Cs2AgInCl6 double perovskite, gap: G0W0 | the Bethe-Salpeter equation (on r2SCAN's bands) | Bethe-Salpeter binding energy E_b of the first singlet exciton: 0.312 eV
HfBrCl4 in P-1 | optB86b-vdW | mass density: 3.80 g/cm3
Li2NiP2 in Cmcm | r2SCAN+rVV10 | ΔH_f: -0.48 eV per atom
PbGe2S3 in P2_1/c | DFT-r2SCAN | ε_∞: 10.21
Sr3ZnTa2O9 in P4/mmm | DFT-HSE06 | calculated band gap E_g: 0.00 eV
Y2Ti3MoO12 in P21/c | DFT-r2SCAN | ΔH_f: -3.28 eV per atom
malayaite (CaSnSiO5) | DFT-HSE06 | calculated band gap E_g: 5.35 eV
SrCdF4 in P4/mmm | DFT-r2SCAN | magnetic moment: 0.00 μ_B/atom
NaBeF3 in P2_12_12_1 | r2SCAN+rVV10 | magnetic moment: 0.00 μ_B/atom
MgGeO3 ilmenite | GLLB-SC | calculated difference between the direct and fundamental band gaps (GLLB-SC): 0.08 eV
CaRh2Si2 in I4/mmm | r2SCAN, from the optical spectrum | plasma frequency of the conduction electrons: 4.61 eV
PbICl3 in C2/m | a fit to the RPA's screening (on r2SCAN's bands) | inverse screening length μ: 1.18 Å⁻¹
1T-RhTe2 in P-3m1 | r2SCAN+rVV10 | atomic volume: 24.0 Å³ per atom; vs experiment: RhTe2 (Pa-3): volume = 22.27 Å³/atom (diffraction)
DyThN2 in R-3m | DFT-r2SCAN (remark: 4f moments left out) | magnetic moment: 0.00 μ_B/atom
AuTl2 in I4/mcm | linear response in PBEsol | electron-phonon coupling constant λ: 0.86
BaSb2 in P2_1/m | PBEsol, harmonic | lowest Γ-point optical phonon frequency (PBEsol, negative if imaginary): 45 1/cm | GGA-PBEsol frequency of the top Gamma-point phonon excluding the LO shift: 155 1/cm | min ω_ph(q) over cell-doubling q (PBEsol, < 0 if imaginary): -8 1/cm | largest imaginary phonon frequency from PBEsol (shown as negative, 0 if none): -8 1/cm | maximum phonon frequency (PBEsol): 163 1/cm
SrCuPF in P4/nmm | DFT-PBEsol | lowest intraband plasma frequency over all polarization directions: 0.35 eV | ω_p (maximum over directions): 4.39 eV | root-mean-square Fermi speed ⟨v_F²⟩^(1/2): 5.06 10⁵ m/s | ρλ product: 19.5 10⁻¹⁶ Ω m² | best-axis resistivity scaling figure of merit ρ_0 × λ: 13.1 10⁻¹⁶ Ω m² | spin polarization P of the electric current (P < 0 for minority spin): 0.0 %
LiSc2Ga in Fm-3m | DFT-r2SCAN (remark: the magnetic order is undecided) | maximum on-site magnetic moment: 0.11 μ_B | saturation magnetization: 0.06 T | magnitude of the spin polarization at the Fermi level: 15 % | energy change from FM to the most stable non-FM ordering: 0.8 meV per magnetic atom
YTaB4 in Cmmm | DFT-r2SCAN | atomic volume: 10.9 Å³ per atom
LiTiSi in P4/nmm | DFT-PBEsol | ω_ln: 24.8 meV | λ × mean-squared phonon energy: 275 meV²
CaCd(SeCN)4 in I-4 | DFT-r2SCAN | mass density: 3.02 g/cm3 | energy relative to the most stable decomposition products: 332 meV per atom | E_coh: 4.60 eV per atom
half-Heusler TiIrSn | DFT-r2SCAN | planar-surface α_s: 52 % | −Re(ε)/Im(ε) at a wavelength of 633 nm: 0.00 | reflectance at 633 nm: 56 % | visible light transmittance of a film 10 nm thick: 15 % | absolute reflectance anisotropy between polarizations at 633 nm: 0 points | mean imaginary relative permittivity ε″ due to interband transitions in the 800–2500 nm range: 9.6
Li2Pt in Fm-3m | DFT-HSE06 | ΔH_f: -0.24 eV per atom
SmIr3B2 in P6/mmm | DFT-r2SCAN | superconducting gap variation over the Fermi surface (r2SCAN): 91 % | r2SCAN superconducting coherence length in the clean limit: 87 nm | clean-limit London penetration depth (r2SCAN): 62 nm | r2SCAN product λ⟨ω²⟩ of EPC constant and mean square phonon frequency: 374 meV² | ω_log (r2SCAN): 9.8 meV | μ₀H_c(0 K): 47 mT
LiSrBi2Br in P4/nmm, wavelength: 633, thickness: 10 | DFT-PBEsol | minimum principal-axis plasma energy ħω_p,min: 0.52 eV | reflectance at 633 nm: 65 % | −Re(ε)/Im(ε) at a wavelength of 633 nm: 1.25 | color coordinate L*: 82 | CIELAB a*: -2 | color coordinate b*: 16
AgCuS in Cmcm | DFT-HSE06 | calculated band gap E_g: 1.03 eV; vs experiment: AgCuS (room-temperature orthorhombic (beta), Cmc21): band gap = 0.9 eV (optical diffuse reflectance)
TaP in P6_3/mmc | DFT-r2SCAN | magnetic moment: 0.00 μ_B/atom
Ag2BiI5 in I4/m | r2SCAN+rVV10, averaged at 300 K | ⟨m_h*⟩: 1.15 m0
BiCl2F in P21/m | DD-r2SCANH with spin-orbit coupling | calculated band gap E_g: 4.05 eV
Ca3La(BO3)3 in Amm2 | DFT-PBEsol | mass density: 3.60 g/cm3
ZrH2 in R-3m | DFT-r2SCAN | magnetic moment: 0.00 μ_B/atom
beta-TeI in C2/m | r2SCAN+rVV10 | atomic volume: 38.7 Å³ per atom; vs experiment: volume = 37.97 Å³/atom (diffraction)